Na₂LaBiTe₄ in P2/m by DFT-r2SCAN => total (electronic + ionic) dielectric constant 32.7
KBiO₂ in C2/c by r²SCAN+D3(BJ) => total (electronic + ionic) dielectric constant 12.3
CdSnO₃ in P2₁/m, -0.75% [010] uniaxial strain by DFT-PBEsol (remark: doubtful) => total (electronic + ionic) dielectric constant 10.4
Li₂ZnSnSe₂Te₂ in C2 by DFT-r2SCAN (remark: doubtful) => total (electronic + ionic) dielectric constant 9.3
chalcopyrite CuBSe₂, +1.5% [110] uniaxial strain by DFT-PBEsol (remark: doubtful) => total (electronic + ionic) dielectric constant 10.8
Ca₂In₄SO₇ in R3m by r²SCAN+D3(BJ)-ATM => total (electronic + ionic) dielectric constant 11.2
MgNaAgSnS4 in I-4, +1.6% uniaxial strain along [001] by DFT-PBEsol => total (electronic + ionic) dielectric constant 8.0
Zn₂GaPN₄ in I-4 by DFT-PBEsol => total (electronic + ionic) dielectric constant 10.3
RbCl₂ in I4/mmm by r²SCAN+D4 => total (electronic + ionic) dielectric constant 8.9
BaMg2SbBi in Cm by DFT-PBEsol (remark: doubtful) => total (electronic + ionic) dielectric constant 18.0
KNaNb₂O₆ in Pm, -1.5% equibiaxial strain in (001) by DFT-PBEsol => total (electronic + ionic) dielectric constant 55.0 [observed: unstrained K0.5Na0.5NbO3 (alloy, Amm2): static permittivity 420 (ceramic, at 1 kHz, hot-pressed)]
Zn5S4Te in I-4m2 by r²SCAN+D3(BJ) => total (electronic + ionic) dielectric constant 9.0
Mg₂ZnCdSe₄ in Cm by DFT-r2SCAN => total (electronic + ionic) dielectric constant 8.1
K4IBrCl2F4 in Amm2 by DFT-r2SCAN => total (electronic + ionic) dielectric constant 7.1
Cd2Be2SSe3 in P3m1 by DFT-PBEsol (remark: doubtful) => total (electronic + ionic) dielectric constant 9.4
Be₂Sn₂P₃As in C2 by DFT-r2SCAN (remark: doubtful) => total (electronic + ionic) dielectric constant 12.2
HgGa₂S₂Se₂ in C2, external pressure of 2 GPa by DFT-PBEsol (remark: doubtful) => total (electronic + ionic) dielectric constant 12.3
AlGaSe₅ in I-4, external pressure of 2 GPa by PBEsol+D3(BJ) => total (electronic + ionic) dielectric constant 21.7
rock-salt SrO by DFT-PBEsol => total (electronic + ionic) dielectric constant 19.7 [observed: static permittivity 13]
TaAsO5 in P4/nmm, -1.2% uniaxial strain along [110] by DFT-r2SCAN => total (electronic + ionic) dielectric constant 14.4
Sr₄SbTe₂Cl in I4/mmm, -2.4% equibiaxial strain in (100) by DFT-r2SCAN (remark: doubtful) => total (electronic + ionic) dielectric constant 15.6
CuGaC₄PN₃ in R3m by DFT-PBEsol => total (electronic + ionic) dielectric constant 3.6
InGaAlBAs₃N in P1 by DFT-r2SCAN (remark: doubtful) => total (electronic + ionic) dielectric constant 16.1
Mg₂SnO₄ in Cmc2₁, external pressure of 5 GPa by DFT-PBEsol => total (electronic + ionic) dielectric constant 14.9 [observed: Mg2SnO4 (alloy, Fd-3m) at ambient pressure: static permittivity 7.6 (microwave cavity)]